Simulation summary

Formula & Symmetry & System & Method & Result & observed \\
\hline
ordered ZnS$_{0.5}$Se$_{0.5}$ & P3m1 & +1% uniaxial strain along [0001] & DFT-PBEsol & average transverse strain -0.247 % & - \\
GaAlO3 & Cm & +1.5% uniaxial strain along [001] & HSE06@PBE & calculated bandgap 4.90 eV & GaAlO3 (alloy, R-3c): band gap = 6.45 eV (film, XPS energy-loss onset) \\
NbTi2MoS8 & P-6m2 & -0.8% uniaxial strain along [11-20] & PBE+D3(BJ) & mean atomic volume 18.0 Å3/atom & - \\
Ni & - & - & DFT (r2SCAN) & N(E) within ~0.2 eV of E$_{F}$ 1.274 states/eV per atom; ⟨v$_{F}$⟩ 3.436 10⁵ m/s; spin polarization P close to the Fermi level -77.55 %; maximum spin magnetic moment on a single atom 0.738 μ_B & ordered moment = 0.62 μB (for Ni, neutron scattering) \\
LaInO$_{3}$ & P3m1 & - & DFT-PBEsol & heat of formation -2.46 eV/atom & - \\
Ba$_{3}$WO$_{6}$ & R-3 & - & PBE0@PBE & calculated bandgap 5.44 eV & - \\
ordered Hf$_{0.5}$Ti$_{0.5}$NbO$_{4}$ & I-42m & - & MACE-MPA-0 (machine-learned potential) & elastic tensor component C$_{11}$ 362.6 GPa; elastic tensor component C$_{12}$ 157.8 GPa; elastic tensor component C$_{13}$ 118.7 GPa; elastic tensor component C$_{33}$ 271.2 GPa; elastic tensor component C$_{44}$ -80.48 GPa & - \\
beta-Si3N4 & P63/m & started as P63 & PET-OMat-S (machine-learned potential) & total energy with respect to the I-43d structure -95.34 meV per atom & - \\